Computed values

V2AlC MAX phase by PBEsol -> longitudinal speed of sound 8.63 km/s, transverse speed of sound 5.32 km/s, Debye temperature 769 K [measured: longitudinal speed of sound = 7.989 km/s (polycrystal, ultrasonic speeds of sound), transverse speed of sound = 4913 m/s (211 MAX phase), Debye temperature = 658 K (211 MAX phase, calorimetric)]
orthorhombic SiSe2 in Ibam by r2SCAN0 -> formation energy -0.58 eV per atom [measured: formation enthalpy = -180 kJ/mol (298 K, thermochemical tables)]